Calculated properties

Compound & Space group & System & Functional & Remark & Computed band gap [eV] & observed \\
\hline
4H-zinc selenide & - & - & GLLB-SC & - & 2.31 & ZnSe (phase not stated): band gap = 2.82 eV (direct (Γ), extrapolated to 0 K) \\
beta-HfNBr & R-3m & sheet, 1 layer & r2SCAN+rVV10 & - & 2.32 & - \\
SnNi & Pnma & - & GGA-PBEsol & - & 0.00 & - \\
SnSSe & P3m1 & - & PBE+D3 & - & 0.67 & SnSSe (alloy, P-3m1): band gap = 1.59 eV (nanostructure, diffuse reflectance) \\
GeSiO$_4$ & Pmn2$_1$ & (100) facet, 5.6 Å film & HSE06@PBE & - & 4.65 & - \\
chalcopyrite silver indium telluride & - & - & GGA-PBEsol & doubtful: the gap is so narrow that the bands may be crossed or inverted & 0.08 & band gap = 0.95 eV (300 K, thermal gap) \\
AlInPAs & R3m & (11$\bar{2}$0) facet, 8.2 Å film & GGA-PBE & - & 1.36 & - \\
GaAlN2 & P3m1 & (11-20) surface, 4.8 Å film & HSE06@PBE & - & 2.70 & - \\
BiY$_3$Cl$_{12}$ & Im$\bar{3}$m & - & GGA-PBEsol & - & 3.67 & - \\
Al$_2$In$_2$AsP$_2$Sb & Pm & - & GW (G0W0@PBE) & - & 1.02 & - \\
ZnSnSb2 & - & (001) film, about 14 Å thick & HSE & - & 0.00 & - \\
Cs$_2$ZrF$_6$ (cesium hexafluorozirconate) & P$\bar{3}$m1 & (10$\bar{1}$0) facet, 16.1 Å film & LDA & - & 6.88 & - \\